Ba2Cu4GeSb3 in C222, Pb_Sb defect (4-fold site), substitution level 1/9 | DFT-PBEsol | energy of substitution: 0.76 eV
GeSi8C in Cm, Si_Ge^0 defect, supercell size: 60 atoms | PBE0-1/3 | computed largest energy gap near the Fermi level: 1.422 eV | computed E_gap (HOMO-LUMO): 1.422 eV
Ru4Ni3 in C2/m | DFT-PBEsol | lowest optical phonon frequency at Γ (imaginary shown as negative): 122.3 cm^-1
kotulskite (PdTe) in P6_3/mmc, (11-20) face, d_slab = 10.4 Å | DFT-PBEsol | computed energy band gap: 0.00 eV [experimental value: bulk PdTe (P63/mmc): band gap = 0 eV (a metal, no gap)]
Sn3Ge2Si7 in P3m1 | HISS | computed largest energy gap near the Fermi level: 0.960 eV | computed E_gap (HOMO-LUMO): 0.960 eV
FrPbCO3F in P-6m2 | MS-B86bl | directionally averaged hole effective mass (harmonic mean): 0.924 m0
carbon nitride imide (HC2N3), (110) face, d_slab = 3.9 Å | optB86b-vdW | E_vac − E_CBM: 3.87 eV
Ca2Al2O5 in Ima2 | DFT-r2SCAN | electron effective mass: 0.49 m0
stannite Cu2CdSnS4 in I-42m, Bi substituting for Cd, 1 in 4 | DFT-HSE06 | computed largest energy gap near the Fermi level: 1.048 eV | computed E_gap (HOMO-LUMO): 0.000 eV [experimental value: undoped Cu2CdSnS4 (I-42m): band gap = 1.45 eV]
CsNa2AgO2 in Fmmm | DFT-HSE06 | cell length a: 6.724 Å | b-axis length: 6.728 Å | crystallographic density D_x: 4.574 g/cm³ | mean NN distance: 2.338 Å | mean Ag–neighbor distance (2 nearest neighbors): 2.016 Å
Ga3B2NP4 in R3m, (11-20) surface, 3.4 Å film | DFT-PBEsol | valence band maximum below the vacuum level: 5.73 eV
Cs4HCl2Br in P2/m, V_Cs^0 defect (next to 2 Br, 3 Cl and 1 H), 32-atom host supercell, chemical potentials taken from the elemental phases | DFT-HSE06 (remark: doubtful: it includes the strain energy of another functional's geometry) | formation energy: 3.60 eV